First-principles data

1. Y2ScIn2(100) surface in P4/mbm, 15.6 Å thick film: PBEsol surface energy γ 1.42 J/m^2
2. SrCaCu2O4 in I4/mmm: r2SCAN V/N 12.5 A^3/atom
3. Cr5P4 in I4/m, point defect Mo_Cr (12-fold site), sublattice concentration 1/15: PBEsol density of states N(E) averaged over approximately E_F ± 0.4 eV 0.586 states/eV per atom
4. Pt2CuGa in P4/mmm: HSE06 density of states N(E) averaged over approximately E_F ± 0.4 eV 0.188 states/eV per atom
5. ScTa4Fe5(110) surface in P4/mmm, 6.4 Å thick film: HISS density of states N(E) averaged over approximately E_F ± 0.2 eV 0.323 states/eV per atom, near-E_F spin polarization 27.35 %, highest spin moment of any atom 2.630 Bohr magnetons
6. YCoSb2(101) surface in P4/nmm, 7.8 Å thick film: r2SCAN surface energy γ 0.86 J/m^2
7. La3GeN, slab model of the (100) surface, roughly 10 angstroms thick, using the ordered phase's crystallographic axes, outermost lanthanum atoms replaced by gadolinium: PBEsol E_vac − E_F 2.33 eV
8. Zr2Mo3Ir in P6_3/mmc: PET-OMAD-S (machine-learned potential) formation energy -0.36 eV per atom
9. ScInAl2N4 in Pmm2, point defect Pb_Al (site 1 of 2), sublattice concentration 1/8: MVS calculated largest E_g near the Fermi energy 1.210 eV, calculated E_LUMO − E_HOMO 0.000 eV
10. IrBiS in Pca21: HSE06 effective mass of electrons 0.91 m₀
11. LaNiAl4Ge2(10-10) surface in R-3m, 3.6 Å thick film: PBEsol surface energy γ 1.47 J/m^2
12. Cu8Si(100) surface in I4/mmm, 3.8 Å thick film: r2SCAN average distance from each atom to its closest neighbor 2.405 Å, film thickness (nucleus to nucleus) 2.355 Å, shortest nearest-neighbor distance 2.354 Å
13. Pb2O3 (dilead trioxide) in P2_1/c, (001)-oriented surface, 7.2 Å thick film: HISS conduction band minimum below the vacuum level 4.18 eV
14. GdPt2In(10-10) surface in P6_3/mmc, 3.9 Å thick film: HSE06 calculated electronic band gap 0.00 eV
15. GaSe (gallium monoselenide) in C2/m: PBEsol+D3(BJ) calculated lowest direct bandgap 1.236 eV; vs measured: GaSe (2H epsilon layered hexagonal, P-6m2): smallest direct gap = 2.02 eV (300 K, optical absorption)
16. HfTa2C2 in Immm, (010) surface, 8.6 Å film: LDA density of states N(E) averaged over approximately E_F ± 0.2 eV 0.369 states/eV per atom
17. Cr2Mn in P-3m1, (11-20) surface, 9.8 Å film: vdW-DF3-opt1 density of states N(E) averaged over approximately E_F ± 0.2 eV 1.494 states/eV per atom
18. Rh5Cu in P4/mmm, (101) surface, 10.4 Å film: SOGGA (remark: doubtful: it includes the strain energy of another functional's geometry) surface energy γ 2.77 J/m^2
19. Ni2AuSn4 in R-3m, point defect Ag_Ni, sublattice concentration 1/8: WC (remark: doubtful: it includes the strain energy of another functional's geometry) energy of substitution 0.89 eV
20. Mn3Fe8Si5 in Pm-3m: LDA (remark: doubtful: it includes the strain energy of another functional's geometry) formation energy -0.51 eV per atom
21. ordered PtSe1.4Te0.6 in Cm: HSE06+D3(BJ) density of states N(E) averaged over approximately E_F ± 0.4 eV 0.228 states/eV per atom
22. Sr8Cu7Pd in P-6m2, distant pair: CHGNet 0.3.0 (machine-learned potential) pair binding energy (negative = bound) 0.026 eV
23. Pt2NiAg(11-20) surface in R-3m, 5.5 Å thick film: r2SCAN average distance from each atom to its closest neighbor 2.588 Å, film thickness (nucleus to nucleus) 4.362 Å, shortest nearest-neighbor distance 2.510 Å
24. Sb4Te3 in R-3m, P substituting for Te (3-fold site), 1 in 12: r2SCAN energy of substitution 0.60 eV
25. MgCoCuO3 in Pmn2_1: r2SCAN calculated density 5.611 g/cm³, average distance from each atom to its closest neighbor 1.993 Å, lattice parameter along the a axis 4.131 Å, length of lattice vector b 3.054 Å, lattice constant c 9.137 Å, mean nearest-neighbour (NN) distance of copper for a coordination number of 4 2.029 Å
26. Sc2In4Te5S3 in Pm: GAM (remark: doubtful: it includes the strain energy of another functional's geometry) formation energy -0.45 eV per atom
27. PtNi3Al4 in I4/mmm, (100) surface, 8.2 Å film: HSE06 density of states N(E) averaged over approximately E_F ± 0.2 eV 0.311 states/eV per atom
28. Hf2Zr3Rh3(010) surface in Immm, 11.7 Å thick film: PBEsol density of states N(E) averaged over approximately E_F ± 0.2 eV 0.921 states/eV per atom
29. V2IrTe6(110) surface in C2/m, 7.7 Å thick film: r2SCAN density of states N(E) averaged over approximately E_F ± 0.2 eV 0.444 states/eV per atom, near-E_F spin polarization 33.46 %, highest spin moment of any atom 2.064 Bohr magnetons
30. ScPd(001) surface in Cmcm, 8.9 Å thick film: r2SCAN average distance from each atom to its closest neighbor 2.690 Å, film thickness (nucleus to nucleus) 6.531 Å, shortest nearest-neighbor distance 2.677 Å
31. NaAsS2(001) surface in C2/c, 13.7 Å thick film: r2SCAN+rVV10 ionisation energy 5.21 eV
32. Ti5C4O(001) surface in Immm, 7.6 Å thick film: r2SCAN+rVV10 density of states N(E) averaged over approximately E_F ± 0.2 eV 0.236 states/eV per atom